- ordered SrHf₀.₅Zr₀.₅N₂ (C2/m, No. 12): GGA-PBEsol atomic volume 14.1 Å^3/atom
- In3Cu5O4 (Pm), at 1.5 GPa: GGA-PBE atomic volume 16.0 Å^3/atom
- B3 AlSb, ε_[001] = +3%, uniaxial: GGA-PBEsol atomic volume 29.5 Å^3/atom; vs experiment: unstrained AlSb (F-43m): volume = 28.86 Å³/atom (diffraction)
- NaCl-type WN: GGA-PBEsol atomic volume 10.0 Å^3/atom; vs experiment: WN (P-6m2): volume = 10.23 Å³/atom (diffraction)
- 3R-MoSSe (R3m), -2% uniaxial strain along [11-20]: GFN1-xTB (tight binding) atomic volume 18.4 Å^3/atom
- In₅GaSb₆ (P4̄m2, No. 115): r²SCAN atomic volume 34.2 Å^3/atom
- K₂TeCl₃Br₃ (R3m, No. 160): GGA-PBE atomic volume 33.5 Å^3/atom
- CrFeAlSb (P21): GGA-PBE atomic volume 15.4 Å^3/atom
- NbAs (I4₁md, No. 109): GGA-PBE atomic volume 17.7 Å^3/atom; vs experiment: volume = 17.39 Å³/atom (diffraction)
- LaScO3 (R-3c), at 2 GPa: r²SCAN atomic volume 13.2 Å^3/atom; vs experiment: LaScO3 (Pnma) at ambient pressure: volume = 13.31 Å³/atom (diffraction)
- Ba3TiO5 (I4/mcm), at 8 GPa: PET-OMAD-S (machine-learned potential) atomic volume 15.8 Å^3/atom
- CrFe₃O₆ (R3, No. 146), -1% equibiaxial strain in (0001): GGA-PBE atomic volume 9.9 Å^3/atom
- AlB₅N₆ (P6̄2m, No. 189): PET-OMat-S+D3(BJ) (machine-learned potential) atomic volume 9.4 Å^3/atom
- cubic BaTiO₃: GGA-PBEsol atomic volume 12.5 Å^3/atom; vs experiment: volume = 13.14 Å³/atom (298 K, diffraction)
- GdScO3 (Pnma), +1% biaxial strain in the (001) plane: rigid-ion Morse (force field) atomic volume 12.8 Å^3/atom; vs experiment: unstrained GdScO3 (Pnma): volume = 12.47 Å³/atom (diffraction)
- IrBi₂ (P2₁/c, No. 14): GGA-PBEsol atomic volume 24.6 Å^3/atom